At the HSE12 level, AlGa2LaO6 [R-3] shows a theoretical band gap of 5.88 eV.
According to PBEsol, Ni2SbZr [P63/mmc] has a formation energy from the elements of -0.62 eV atom⁻¹.
At the LDA level, Al5Ru [P2/m] shows a theoretical band gap of 0.00 eV.
At the PET-MAD-S 1.6 (machine-learned potential) level, cinnabar CdTe [P3121] shows a lowest zone-center optical phonon frequency (negative if imaginary) of 25.39 cm-1.
At the HSE06 level, As3Ga2In4P3 [P3m1] shows a theoretical direct gap E_g,dir of 0.807 eV.
At the LDA level, O2SrZn [Pnma] (under an applied pressure of 4 GPa) shows a V/N of 12.2 Å³/atom. In experiments on O2SrZn (Pnma) at ambient pressure, the volume is 13.90 Å³/atom (diffraction).
According to PBEsol, ordered Ba0.25Sr0.5Ca0.25Te [P2/m] ((100)-plane biaxial strain: +1%) (remark: without LO-TO splitting) has a top zone-centre optical mode of 165 cm-1.
According to r²SCAN, Ga3Al3P4As2 [Pmm2] (remark: without LO-TO splitting) has a top zone-centre optical mode of 451 cm-1.
At the HSE06 level, InNY3 [Pm-3m] ((001) biaxial strain, ε_∥ = +2.25%, ε_⊥ = 0) (remark: without LO-TO splitting) shows a top zone-centre optical mode of 400 cm-1.
According to rVV10, ordered ZrS1.5Te0.5 [P3m1] has an elastic stiffness constant C33 of 38.64 GPa, an elastic stiffness constant C44 of 6.03 GPa and a Poisson's ratio (Voigt–Reuss–Hill average) of 0.287.
According to BEEF-vdW, Zr2TiSSe5 [Cm] (at 1 GPa) (remark: doubtful: the gap is so narrow that the bands may be crossed or inverted) has a theoretical direct gap E_g,dir of 0.254 eV.
At the LDA level, chalcopyrite CuInSe2 [I-42d] (at 4 GPa) shows a theoretical band gap of 0.00 eV. Measurements on CuInSe2 (I-42d) at ambient pressure find a band gap of 1.03 eV.